{"formula": "Ga2GeS", "sg": "I-42d", "case": "As substitutional on Ge (As_Ge), sublattice concentration 1/8", "xc": "r²SCAN", "calculated widest band gap in the vicinity of the Fermi level [eV]": 1.019, "calculated gap between the highest occupied and lowest unoccupied levels [eV]": 0.000}
{"formula": "As2O3", "sg": "C2", "case": "Sn substituting for As, 1 in 12", "xc": "HSE06+D3(BJ)", "calculated widest band gap in the vicinity of the Fermi level [eV]": 2.870, "calculated gap between the highest occupied and lowest unoccupied levels [eV]": 1.279, "net spin magnetic moment per cell [μB]": 1, "largest on-site spin moment [μB]": 0.127, "experiment": "undoped As2O3 (phase not stated): band gap = 4.0 eV"}
{"formula": "Zn4SSe3", "sg": "P-4m2", "case": "Cd substituting for Zn (next to 4 Se), 1 in 16", "xc": "DD-PBE0", "calculated widest band gap in the vicinity of the Fermi level [eV]": 2.479, "calculated gap between the highest occupied and lowest unoccupied levels [eV]": 2.479}
{"formula": "Na3Fe3Se6H2O22", "sg": "P1", "case": "dopants on nearby sites", "xc": "PBE0", "remark": "doubtful", "calculated widest band gap in the vicinity of the Fermi level [eV]": 1.833, "calculated gap between the highest occupied and lowest unoccupied levels [eV]": 1.833}
{"formula": "Ga4Al2N5P", "sg": "R3", "xc": "N12-SX", "calculated widest band gap in the vicinity of the Fermi level [eV]": 3.285, "calculated gap between the highest occupied and lowest unoccupied levels [eV]": 3.285}
{"formula": "Y2C3N6", "sg": "P-1", "case": "Cr substitutional on Y (Cr_Y), sublattice concentration 1/6", "xc": "HSE06", "calculated widest band gap in the vicinity of the Fermi level [eV]": 2.158, "calculated gap between the highest occupied and lowest unoccupied levels [eV]": 2.158, "net spin magnetic moment per cell [μB]": 3, "largest on-site spin moment [μB]": 2.583}
{"formula": "BaGe7P12", "sg": "R-3", "case": "Pb substitutional on Ge (Pb_Ge) (6-fold site), 14.3% Pb doping", "xc": "HISS", "calculated widest band gap in the vicinity of the Fermi level [eV]": 1.446, "calculated gap between the highest occupied and lowest unoccupied levels [eV]": 1.446, "experiment": "undoped BaGe7P12 (R-3): band gap = 1.6 eV (powder, diffuse reflectance)"}
{"formula": "RbMnI3", "sg": "P6_3/mmc", "case": "Al substitutional on Mn (Al_Mn), sublattice concentration 1/6", "xc": "PBEsol", "calculated widest band gap in the vicinity of the Fermi level [eV]": 1.135, "calculated gap between the highest occupied and lowest unoccupied levels [eV]": 0.197}
{"formula": "ScSe2", "case": "Zr substitutional on Sc (Zr_Sc) in a sheet, sublattice concentration 1/12", "xc": "HSE06", "calculated widest band gap in the vicinity of the Fermi level [eV]": 1.441, "calculated gap between the highest occupied and lowest unoccupied levels [eV]": 1.441, "net spin magnetic moment per cell [μB]": 1, "largest on-site spin moment [μB]": 0.366}
{"formula": "LiNbO3-type lithium metatantalate", "case": "Re substitutional on Li (Re_Li), sublattice concentration 1/8", "xc": "HSE06", "remark": "doubtful", "calculated widest band gap in the vicinity of the Fermi level [eV]": 2.449, "experiment": "undoped LiTaO3 (R3c): band gap = 4.8 eV"}
{"formula": "CdZn6S7", "sg": "C2", "case": "neutral Cu interstitial defect (Cu_i), 28 atoms per supercell", "xc": "PBEsol", "calculated widest band gap in the vicinity of the Fermi level [eV]": 1.518, "calculated gap between the highest occupied and lowest unoccupied levels [eV]": 0.000}
{"formula": "BaAuSbTe3", "sg": "P2_1/m", "xc": "HSE06", "calculated widest band gap in the vicinity of the Fermi level [eV]": 0.717, "calculated gap between the highest occupied and lowest unoccupied levels [eV]": 0.717}